With CHGNet 0.3.0 (machine-learned potential), we obtain for Fe₃Si [Pm3̄m, no. 221] a bulk elastic modulus of 64 GPa.

With PET-OMat-S (machine-learned potential), we obtain for AlScO3 [Pm-3m] a bulk elastic modulus of 207 GPa. When AlScO3 (GdFeO3-type perovskite, Pnma) is measured, the bulk modulus is 218 GPa (isothermal, from high-pressure compression).

Calculations on PbGe [F4̄3m, no. 216] with PBE yield a bulk elastic modulus of 35 GPa.

Calculations on hexagonal TaB₂ with PBEsol yield a bulk elastic modulus of 319 GPa. Experiment gives it a bulk modulus of 336.3 GPa (AlB2-type hexagonal, powder, equation of state from high-pressure X-ray diffraction).